Relaxed structures from a DFT study of interstitial Ni in Y3Al5O12 (Ia-3d)

They can include metastable forms and reference structures, such as a clean host or a free molecule. Learned potentials proposed many of the starting structures, and made any amorphous part.

A periodic cell (Al20NiO48Y12, charge +4), relaxed in DD-RSH-CAM with forces of up to 0.16 eV/Å left:
81
Lattice="6.0052 6.0052 -6.0052 6.0052 6.0052 6.0052 6.0052 -6.0052 -6.0052" pbc="T T T"
O 11.429 0.84 -10.126
Al 10.803 -0.75 -9.705
O 13.019 2.165 -8.588
O 10.847 3.224 -8.628
O 9.414 1.239 -8.367
Ni 11.172 1.371 -8.405
O 11.555 -0.385 -8.09
Al 12.162 3.184 -7.445
O 8.399 3.377 -7.223
O 7.795 -0.355 -6.57
O 11.383 1.776 -6.601
O 6.591 -4.187 -6.377
O 12.644 4.281 -6.292
Y 14.908 4.504 -6.057
Al 9.041 -1.488 -6.038
Y 8.941 1.508 -5.954
Al 9.016 4.515 -6.019
Al 12.009 6.046 -5.959
O 6.594 1.84 -5.657
O 10.261 -0.334 -5.466
O 7.785 5.684 -5.419
O 13.814 6.411 -5.426
O 5.422 4.438 -5.206
O 8.448 -2.635 -4.782
O 14.361 2.597 -4.836
O 9.611 3.366 -4.803
Y 6.083 -2.887 -4.604
Al 6.097 2.955 -4.45
Y 12.009 3.037 -4.448
O 6.319 -0.608 -4.199
O 12.366 0.593 -4.215
O 11.692 5.42 -4.201
O 15.224 4.697 -3.702
O 8.626 1.19 -3.605
O 9.42 7.24 -3.574
O 4.82 2.463 -3.353
O 13.225 8.423 -3.371
O 7.248 3.618 -3.311
Y 4.481 0.167 -3.078
Al 7.491 -0.016 -3.02
Y 10.492 0.003 -3.02
Al 9.051 2.988 -2.989
Al 14.93 2.974 -3.005
Y 7.682 5.948 -3.036
Al 10.582 6.027 -2.995
Y 13.568 6 -3.007
O 10.803 2.375 -2.65
O 13.185 3.593 -2.647
O 8.571 -1.285 -2.438
O 2.609 1.231 -2.416
O 9.447 4.802 -2.418
O 6.36 0.586 -1.807
O 11.7 6.643 -1.798
Y 6.108 2.845 -1.473
Al 11.986 3.013 -1.52
Y 12.064 8.979 -1.546
O 8.462 2.622 -1.223
O 3.6 3.375 -1.24
O 9.611 8.671 -1.23
O 4.234 -0.378 -0.619
O 10.253 0.325 -0.575
O 7.767 6.338 -0.613
O 11.417 4.237 -0.4
Al 12.082 0.075 -0.16
Y 3.049 1.52 -0.025
Al 9.053 1.509 0.016
Y 9.051 4.502 -0.029
Al 12.002 6.017 -0.04
Al 8.992 7.501 -0.038
Al 6.056 5.959 0.094
O 6.58 4.201 0.289
O 5.408 1.786 0.382
O 10.226 6.399 0.561
O 9.574 2.696 1.205
Al 6.028 3.01 1.475
O 8.705 4.82 2.442
O 4.853 3.638 2.62
Al 3.168 3.023 2.946
Al 8.937 3.043 2.962
Al 7.515 6 2.996
O 6.374 5.376 4.204

A periodic cell (Al20NiO48Y12, charge +4), relaxed in DD-RSH-CAM:
81
Lattice="6.0052 6.0052 -6.0052 6.0052 6.0052 6.0052 6.0052 -6.0052 -6.0052" pbc="T T T"
O 11.354 0.585 -10.21
O 13.23 2.355 -8.676
Ni 10.876 1.188 -8.359
O 9.041 1.535 -8.139
Al 12.141 3.09 -7.499
O 8.279 3.658 -7.252
O 7.792 -0.405 -6.567
O 11.491 1.734 -6.511
O 12.608 4.266 -6.354
O 6.583 -4.216 -6.34
Y 14.847 4.508 -6.075
Al 9.044 -1.507 -6.049
Y 8.969 1.411 -5.886
Al 9.077 4.598 -5.878
O 6.678 1.782 -5.704
O 10.271 -0.35 -5.486
O 13.785 6.43 -5.469
O 5.518 4.321 -5.39
O 7.816 5.707 -5.35
O 8.447 -2.625 -4.809
O 14.363 2.601 -4.82
O 9.643 3.328 -4.848
Y 6.119 -2.868 -4.546
Al 6.251 2.924 -4.526
Y 12.016 3.036 -4.477
O 6.361 -0.6 -4.201
O 12.372 0.614 -4.171
O 11.697 5.433 -4.217
Al 4.839 4.78 -3.723
O 15.162 4.761 -3.74
O 8.657 1.182 -3.587
O 9.453 7.238 -3.586
O 4.875 2.887 -3.422
O 7.371 3.571 -3.377
O 13.129 8.505 -3.406
Y 4.507 -0.121 -2.961
Al 7.499 0.006 -2.997
Y 10.5 -0.016 -2.971
Al 9.081 2.975 -2.97
Al 14.89 2.99 -3.009
Y 7.715 5.98 -2.97
Al 10.595 6.027 -3.008
Y 13.565 6.069 -2.987
O 4.827 -2.539 -2.626
O 10.803 2.372 -2.64
O 13.176 3.551 -2.629
O 2.723 1.203 -2.458
O 8.593 -1.226 -2.399
O 9.471 4.8 -2.423
O 5.64 5.38 -2.257
O 6.332 0.649 -1.84
O 11.683 6.626 -1.781
Y 11.896 8.928 -1.557
Y 6.108 2.944 -1.491
Al 11.983 2.988 -1.494
O 3.585 3.377 -1.268
O 8.476 2.642 -1.207
O 9.619 8.662 -1.2
O 4.242 -0.345 -0.579
O 10.268 0.312 -0.55
O 7.814 6.339 -0.603
O 11.408 4.218 -0.371
Al 6.009 0.069 0.035
Al 9.048 1.494 -0.001
Y 3.062 1.556 -0.021
Y 9.076 4.502 -0.028
Al 12.02 5.986 -0.025
Al 9.029 7.499 0.009
Al 6.096 6.028 0.148
O 5.39 1.835 0.345
O 6.562 4.254 0.293
O 10.26 6.399 0.618
O 9.603 2.623 1.228
Al 5.94 3.075 1.459
O 8.646 4.802 2.37
O 4.76 3.665 2.627
Al 8.869 3.056 2.867
Al 3.026 3.011 2.972
Al 7.54 6.027 2.991
O 6.444 5.368 4.218
Al 6.1 6.02 5.879

A periodic cell (Al20NiO48Y12, charge +3, net moment 3 μB), relaxed in DD-RSH-CAM with forces of up to 0.11 eV/Å left:
81
Lattice="6.0052 6.0052 -6.0052 6.0052 6.0052 6.0052 6.0052 -6.0052 -6.0052" pbc="T T T"
O 11.584 0.659 -10.094
Al 10.927 -0.987 -9.712
O 13.292 2.419 -8.666
O 10.841 3.347 -8.637
Ni 10.932 1.139 -8.357
O 9.202 1.327 -8.328
Al 12.178 3.131 -7.53
O 8.356 3.429 -7.191
O 7.786 -0.374 -6.587
O 11.502 1.71 -6.642
O 6.594 -4.176 -6.364
O 12.62 4.256 -6.339
Al 9.043 -1.477 -6.052
Y 14.897 4.513 -6.065
Al 9.019 4.535 -6.003
Y 8.885 1.52 -5.943
O 6.607 1.783 -5.687
O 10.255 -0.304 -5.496
O 7.803 5.7 -5.399
O 13.79 6.409 -5.434
O 5.459 4.333 -5.297
O 8.46 -2.603 -4.811
O 14.365 2.606 -4.833
O 9.641 3.36 -4.822
Y 6.088 -2.896 -4.556
Al 6.144 2.887 -4.48
Y 12.008 3.027 -4.484
O 6.34 -0.591 -4.2
O 12.368 0.604 -4.214
O 11.678 5.416 -4.227
O 15.261 4.729 -3.708
O 8.622 1.216 -3.613
O 9.441 7.239 -3.596
O 4.833 2.553 -3.372
O 7.279 3.597 -3.363
O 13.176 8.472 -3.369
Al 7.496 0.009 -3.008
Y 10.489 0.011 -3.002
Y 4.486 0.077 -3.027
Al 9.057 3.004 -2.992
Al 14.93 2.984 -3.013
Y 7.677 6.012 -3.012
Al 10.574 6.02 -3.015
Y 13.546 5.997 -3.019
O 13.182 3.593 -2.661
O 10.804 2.384 -2.648
O 8.618 -1.198 -2.407
O 2.635 1.232 -2.432
O 9.438 4.802 -2.429
O 5.58 5.344 -2.044
O 6.352 0.618 -1.814
O 11.684 6.619 -1.805
Y 6.085 2.935 -1.474
Al 11.991 3.014 -1.514
Y 12.013 9.006 -1.542
O 3.582 3.375 -1.253
O 8.461 2.636 -1.214
O 9.645 8.682 -1.198
O 4.226 -0.355 -0.621
O 7.797 6.341 -0.622
O 10.251 0.337 -0.533
O 11.407 4.228 -0.387
Al 12.075 0.09 -0.092
Al 5.995 0.045 0.02
Y 3.049 1.543 -0.01
Al 9.036 1.51 0.028
Y 9.056 4.498 -0.009
Al 12.001 5.991 -0.046
Al 9.014 7.507 -0.024
Al 6.071 5.961 0.095
O 6.588 4.218 0.333
O 5.401 1.812 0.364
O 10.233 6.394 0.585
O 9.575 2.668 1.233
Al 5.978 3.03 1.49
O 8.671 4.828 2.436
O 4.796 3.655 2.63
Al 3.055 3.029 2.973
Al 8.907 3.075 2.992
Al 7.505 6.019 3.008
O 6.362 5.419 4.223

A periodic cell (Al20NiO48Y12, charge +1, atomic moments summing to 0.9 μB), relaxed in r2SCAN with forces of up to 0.13 eV/Å left:
81
Lattice="6.0052 6.0052 -6.0052 6.0052 6.0052 6.0052 6.0052 -6.0052 -6.0052" pbc="T T T"
O 11.68 0.598 -10.254
Al 10.538 -0.047 -9.102
Al 8.971 -3.013 -8.97
O 13.249 2.398 -8.659
O 9.406 1.209 -8.601
Al 12.086 3.043 -7.525
O 8.417 3.318 -7.225
O 7.846 -0.293 -6.621
O 6.628 -4.219 -6.37
Y 9.439 1.369 -6.443
O 11.582 1.783 -6.392
O 12.633 4.239 -6.366
Al 8.995 -1.493 -5.971
Al 9.023 4.49 -6.029
Y 14.993 4.515 -6.034
Al 12.003 6.011 -5.997
O 6.284 1.809 -5.571
O 10.272 -0.4 -5.376
O 7.798 5.603 -5.42
O 13.797 6.389 -5.391
Ni 7.929 2.364 -4.918
O 8.394 -2.63 -4.777
O 14.4 2.624 -4.792
O 9.632 3.318 -4.801
Y 6.012 -3.005 -4.505
Y 12.063 2.994 -4.492
Al 5.749 3.114 -4.45
O 6.387 -0.594 -4.212
O 12.395 0.597 -4.213
O 11.636 5.381 -4.221
O 15.392 4.752 -3.631
O 9.377 7.207 -3.609
O 8.627 1.251 -3.46
O 7.085 3.667 -3.357
O 13.222 8.404 -3.37
O 4.703 2.379 -3.29
Y 4.494 0.008 -3.001
Al 7.492 -0.013 -2.966
Y 10.513 -0.009 -3.003
Y 7.51 6.007 -2.997
Al 10.513 6.002 -3.006
Y 13.499 5.996 -3.035
Al 9.015 8.998 -3.007
Al 9.114 3.009 -2.853
O 4.797 -2.421 -2.608
O 10.842 2.399 -2.614
O 13.235 3.627 -2.628
O 8.639 -1.221 -2.396
O 2.604 1.206 -2.369
O 9.387 4.777 -2.405
O 6.357 0.61 -1.772
O 5.587 5.443 -1.775
O 11.649 6.597 -1.792
Y 5.978 2.997 -1.469
Al 12.047 3.008 -1.484
Y 11.985 8.999 -1.506
O 8.396 2.66 -1.187
O 3.581 3.382 -1.186
O 9.605 8.626 -1.215
O 4.225 -0.379 -0.606
O 10.214 0.397 -0.625
O 7.819 6.34 -0.623
O 11.441 4.226 -0.367
Al 12.013 0.014 -0.023
Y 3.001 1.497 0.011
Al 9.008 1.511 0.009
Y 9.019 4.508 0.021
Al 6.088 5.961 0.022
Al 11.994 5.998 0.005
Al 9.008 7.494 0.002
O 11.326 10.28 0.339
O 5.389 1.782 0.387
O 6.628 4.199 0.377
O 10.188 6.334 0.623
O 9.631 2.661 1.196
Al 6 2.997 1.511
O 8.637 4.788 2.412
O 4.786 3.602 2.641
Al 8.996 3.025 2.941
Al 7.503 5.996 3.018
O 6.366 5.383 4.217
